DFT results

Within rMS-RPBEl, monoclinic MnCa2N2 (C2/m, monoclinic) is found to have a max. atomic spin moment m_s of 2.231 Bohr magnetons. Within DFT (PBEsol), Fr2Mn2BrCl5 (Amm2) (+1.6% uniaxial strain along [100]) (remark: not the ground state) is found to have a max. atomic spin moment m_s of 4.429 Bohr magnetons, a strain energy per atom of 1.012 meV atom⁻¹ and an axial stress under uniaxial loading (tensile positive) of 0.694 GPa. triclinic RuLaBa2O6 (P-1, triclinic) (under 16 GPa pressure) was studied in DFT (PBEsol) (remark: not the ground state), where its max. atomic spin moment m_s equals 1.587 Bohr magnetons. Experiment gives RuLaBa2O6 (P-1) at ambient pressure an ordered moment of 1.96 μB (powder, for Ru, neutron diffraction). Rb2VMnF6 (Fm-3m) was studied in LAK, where its max. atomic spin moment m_s equals 4.601 Bohr magnetons. Within DFT (PBEsol), tetragonal V2YDyO8 (I-4m2, tetragonal) is found to have a max. atomic spin moment m_s of 4.866 Bohr magnetons and an E_mix (ref. YVO4 and DyVO4, both I41/amd) of -0.897 meV atom⁻¹. Within HSE06 hybrid DFT, monoclinic CuMgF4 (P21/c, monoclinic) (lattice fixed to that of MgAgF4) is found to have a max. atomic spin moment m_s of 0.845 Bohr magnetons. Within r2SCAN meta-GGA, tetragonal Mn2SrAs2 (I4/mmm, tetragonal) (under 0.5 GPa pressure) is found to have a max. atomic spin moment m_s of 3.990 Bohr magnetons. In experiments on Mn2SrAs2 (trigonal CaAl2Si2-type, P-3m1) at ambient pressure, the ordered moment is 3.6 μB (for Mn, neutron diffraction). BaSrIrNiO6 (F-43m) was studied in r2SCAN meta-GGA, where its max. atomic spin moment m_s equals 1.771 Bohr magnetons. orthorhombic NiMg2O3 (Immm, orthorhombic) (ε_[100] = -1.5%, uniaxial) was studied in r²SCAN+rVV10, where its max. atomic spin moment m_s equals 1.634 Bohr magnetons, its strain energy per atom equals 2.105 meV atom⁻¹ and its axial stress under uniaxial loading (tensile positive) equals -4.974 GPa. CaCoF6 (R-3m) (on the lattice of BaCoF6) was studied in mBEEF, where its max. atomic spin moment m_s equals 3.394 Bohr magnetons. Within HSE06 hybrid DFT, tetragonal Zn2BeMnO4 (I-42m, tetragonal) is found to have a max. atomic spin moment m_s of 4.257 Bohr magnetons. Tl2MnCl5Br (I4mm) was studied in r²SCAN0, where its max. atomic spin moment m_s equals 3.380 Bohr magnetons.